1. monoclinic RbTlP (#12): r2SCAN meta-GGA heat of formation -0.29 eV per atom
2. orthorhombic PbH3Cl (#36), at 1 GPa: r2SCAN+D3(BJ) volume 16.5 A^3/atom
3. tetragonal CoPtCuAl5 (#99): PET-OMat-S (machine-learned potential) lowest q = 0 optical phonon frequency ν_opt (minus sign if imaginary) 59.69 cm-1
4. trigonal LaHfSbO6 (#149): r2SCAN meta-GGA heat of formation -3.05 eV per atom
5. Au2InSn (Cm): r2SCAN meta-GGA average DOS within approximately ±0.4 eV of the Fermi level 0.382 states/eV per atom
6. rhombohedral La2TeS (#166): PET-OMat-S (machine-learned potential) (remark: without LO-TO splitting) highest optical phonon frequency at Γ 257 cm-1
7. triclinic Si6CSn4Ge (#1), under biaxial strain of -0.5% in the (010) plane: r2SCAN meta-GGA strain energy 0.587 meV atom⁻¹, mean in-plane stress σ∥ (positive = tensile) -0.861 GPa
8. monoclinic La2IrRu2Ni (#12): GGA-PBEsol computed VBM–CBM gap 0.00 eV
9. Au2ZnSiSe4 (Pmn21), -3% uniaxial strain along [001]: GLLB-SC computed VBM–CBM gap 1.74 eV
10. orthorhombic MgSc3S (#63): r2SCAN meta-GGA volume 22.3 A^3/atom
11. Y3TaO7 (Cmcm): GGA-PBEsol computed Eg^dir 3.513 eV
12. monoclinic NiAgCu2 (#10): MACE-MPA-0 (machine-learned potential) heat of formation 0.15 eV per atom
13. orthorhombic MgLa2Co2 (#65): SevenNet-l3i5 (machine-learned potential) lowest q = 0 optical phonon frequency ν_opt (minus sign if imaginary) 46.46 cm-1
14. orthorhombic CO2 (#64), at 2 GPa: r2SCAN+rVV10 (remark: without LO-TO splitting) highest optical phonon frequency at Γ 2397 cm-1 [measured: CO2 (alpha-CO2 (cubic), Pa-3): highest zone-centre phonon 2344 cm⁻¹ (film, 65 K, infrared transmission spectroscopy)]
15. trigonal Ti3NbZn8 (#156): r2SCAN meta-GGA a-axis length 5.040 Å, unit-cell parameter c 8.083 Å, ρ 7.094 g/cc, mean NN distance 2.612 Å
16. rhombohedral PdNi6 (#166), fixed FeNi6 cell: GGA-PBEsol average DOS within approximately ±0.2 eV of the Fermi level 1.580 states/eV per atom, degree of spin polarisation around EF -76.86 %, largest local spin magnetic moment μ_spin 0.643 μ_B
17. Ni3CuInBi (P3m1): HSE06 hybrid DFT computed VBM–CBM gap 0.00 eV
18. monoclinic Pd2PtHg2O8 (#12): AM05 computed VBM–CBM gap 0.78 eV
19. hexagonal ZrSe (#189): HSE12s computed VBM–CBM gap 0.00 eV
20. cubic Ti6PtIn (#200), at 1.5 GPa: HISS average DOS within approximately ±0.2 eV of the Fermi level 0.561 states/eV per atom
21. orthorhombic HgGaF5 (#71): PBEsol+U hole effective mass (harmonic mean over directions) 1.545 mₑ
22. tetragonal LuOs2Ge2 (#139): MACE-MPA-0 (machine-learned potential) bulk elastic modulus 162 GPa
23. cubic Mg4La4Zn3CdIn4 (#215): r2SCAN meta-GGA heat of formation -0.39 eV per atom
24. monoclinic Hf2VS2Se4 (#8), (001)-plane biaxial strain: +2%, cell clamped out of plane: r2SCAN+D3(BJ) mean NN distance 2.534 Å, minimum distance from Se to its nearest neighbors 2.488 Å, maximum first-shell Se–neighbour separation r_max 2.768 Å